Computed values

Formula; Space group; Case; Theory; Volume [Å³ per atom]; experimental value
yavapaiite-type BaSnP2O8; -; +0.8% uniaxial strain along [001]; SevenNet-0+D3(BJ) (machine-learned potential); 14.4; unstrained BaSnP2O8 (C2/m): volume 14.13 Å³/atom (293 K, diffraction)
ordered TlBr0.5I0.5; P4/mmm; -; BLYP; 46.1; -
Cs3Ag2Cl5; P4/mmm; -; PBE; 29.4; -
kesterite-type copper zinc tin sulphide; -; +0.8% biaxial strain in the (001) plane; PBEsol; 19.6; unstrained Cu2ZnSnS4 (I-4): volume 20.02 Å³/atom (293 K, diffraction)
barium zinc fluoride; Cmc21; +1% uniaxial strain along [100]; r2SCAN; 14.8; unstrained BaZnF4 (Cmc21): volume 14.83 Å³/atom (150 K, diffraction)
Zn6Te5Se; P31m; -; MACE-MPA-0 (machine-learned potential); 28.8; -
GeZn3O4; P3m1; -; PBE; 13.4; -
PtInAl intermetallic; F-43m; -; PBE; 20.1; -